Computed values

CaSm intermetallic in R-3m, rhombohedral was studied in MACE-MPA-0 (machine-learned potential), where its Voigt–Reuss–Hill shear modulus equals 13.66 GPa, its E_Hill equals 33.83 GPa, its elastic tensor component C11 equals 48.29 GPa, its elastic tensor component C12 equals 12.71 GPa, its elastic tensor component C13 equals 5.68 GPa and its elastic tensor component C33 equals 49.30 GPa. Within DFT-PBEsol, Ga3V3N8 in Pm (+3% uniaxial strain along [001]) is found to have an a-axis lattice constant of 7.664 Å, a unit cell dimension b of 3.165 Å, a lattice parameter c of 8.200 Å, a density of 4.469 g cm⁻³, an average nearest-neighbor distance of 1.822 Å and a shortest Ga–X distance (X in the first shell) of 1.891 Å. trigonal Te was studied in r2SCAN+D3(BJ), where its mean atomic volume equals 34.2 Å3/atom. In experiments on Te (P3221), the volume is 34.00 Å³/atom (diffraction). Ge3N4 in P31c, trigonal was studied in DFT-PBEsol, where its lowest Γ-point phonon frequency excluding acoustic modes (imaginary reported as negative) equals 111.4 1/cm. Cs2AgSbCl6 double perovskite (+3.6% [110]/[001] shear strain) was studied in BLYP (remark: doubtful), where its direction-averaged hole mass mh (harmonic mean) equals 0.493 m₀. Within DFT-PBE, cesium lithium indium iodide (Cs2LiInI6) in P4/mmm, tetragonal (remark: doubtful) is found to have an average DOS within approximately ±0.2 eV of the Fermi level of 0.139 states/eV per atom. Within revTPSS, NbAl12 intermetallic in Im-3, cubic is found to have a mean atomic volume of 16.9 Å3/atom. Within RPBE, platinum palladium fluoride (PtPdF8) in C2, monoclinic is found to have a mean atomic volume of 13.7 Å3/atom.